Calculated properties

According to DFT-PBEsol, TbYAl4 [No. 191] (under biaxial strain of +1.2% in the (11-20) plane) has a total magnetic moment per atom of 1.0 μB/atom.

At the DFT-r2SCAN level, YMnAl [No. 129] (in the YMnSi lattice) shows a total magnetic moment per atom of 0.8 μB/atom.

At the PBE+U level, BaLaCr2O6 [No. 31] shows a total magnetic moment per atom of 0.0 μB/atom.

At the DFT-PBEsol level, a 2D sheet of VPS4 shows a total magnetic moment per atom of 0.3 μB/atom.

At the DFT-PBE level, GaNiO3 [R-3] (remark: not the ground state; doubtful: the run may have ended in a false, metastable or unconverged electronic or spin state) shows a total magnetic moment per atom of 0.0 μB/atom.

At the RPBE level, xifengite (Fe5Si3) ((0001)-plane biaxial strain: +2%, cell clamped out of plane) shows a total magnetic moment per atom of 1.1 μB/atom. In the lab, unstrained Fe5Si3 (D8_8 (Mn5Si3 type), P63/mcm) shows a saturation moment per atom of 0.606 μB (0 K).

At the DFT-PBE level, Eu2GaAl3 [No. 166] shows a total magnetic moment per atom of 2.3 μB/atom.

At the DFT-PBE level, TiCo2Al [No. 123] (under biaxial strain of -1% in the (001) plane) shows a total magnetic moment per atom of 0.2 μB/atom. When unstrained TiCo2Al (Fm-3m) is measured, the saturation moment per atom is 0.1875 μB (5 K, SQUID magnetometry).